Compound	Symmetry	Functional	Remark	Bulk modulus [GPa]	measured
ScZnAlO4	#160	GGA-PBEsol	-	185	-
Si3Ge5	P-43m	DFT-LDA	-	83	-
ordered Sc0.75In0.25N	#221	r²SCAN	-	205	-
BiSbSeTe2	#10	PET-OMat-S+D3(BJ) (machine-learned potential)	-	34	-
WP2	#187	GGA-PBEsol	-	161	WP2 (Cmc21): bulk modulus = 234 GPa (equation-of-state fit to compression data)
Ga2ScInO6	#1	GGA-PBEsol	-	134	-
Be3ZnSTeSe2	#8	RPBE	doubtful	100	-
HfZrVTiO8	Pm	MACE-MPA-0 (machine-learned potential)	-	88	-
Si2GeC	#115	GGA-PBE	-	113	-
WMoSi4	C2/m	DFT-LDA	-	231	-
HgZnSeTe	P3m1	Stillinger-Weber (force field)	-	55	-
Ti4AlCN2	#156	PET-OMat-S (machine-learned potential)	-	183	-
TlGaTe2	#140	PET-MAD-S 1.6 (machine-learned potential)	-	24	-
ordered Mg0.25Cd0.25Zn0.5O	#38	DFT-LDA	-	124	-
ordered Cd0.25Zn0.75S0.75Se0.25	#8	MACE-MPA-0+D3(BJ) (machine-learned potential)	-	68	-
TaW3	R-3m	GGA-PBE	-	276	-
HfSn3S5Se2Te	P1	PET-MAD-S 1.6 (machine-learned potential)	-	41	-
CoNiB2	#12	MACE-MPA-0 (machine-learned potential)	-	254	-
ordered Ba0.5Sr0.5Zr0.5Ti0.5O3	#216	rigid-ion Morse (force field)	-	171	-
Ni2GaAs	#31	MACE-MPA-0 (machine-learned potential)	-	111	-
ordered Hf0.75Zr0.25N	#44	PET-MAD-S 1.6 (machine-learned potential)	-	216	-
rock-salt LiCl	#225	r²SCAN	-	36	bulk modulus = 29.8 GPa (rocksalt, 293 K)
Ta2WPtSi2Ge2	#6	PET-OMat-S (machine-learned potential)	-	156	-
B2 LiMg	#221	GGA-PBE	-	26	-
LiGaSi	#216	vdW-DF-C09	-	61	-
HgGaAlO4	#160	MACE-MPA-0 (machine-learned potential)	-	154	-
ordered In0.4Ga0.2Al0.4P0.4As0.6	#6	PET-OMAD-S (machine-learned potential)	-	65	-
ordered YHfZr0.5Ti1.5	#42	PET-OMat-S (machine-learned potential)	-	69	-
Ta8BC3	#89	GGA-PBEsol	-	282	-
ordered W0.25Mo0.75Se0.25S1.25Te0.5	#6	SevenNet-l3i5+D3(BJ) (machine-learned potential)	-	58	-
ordered PdTe0.5Se1.5	#4	SevenNet-l3i5 (machine-learned potential)	-	21	-
SrSn2Pb	#123	MACE-MPA-0 (machine-learned potential)	-	35	-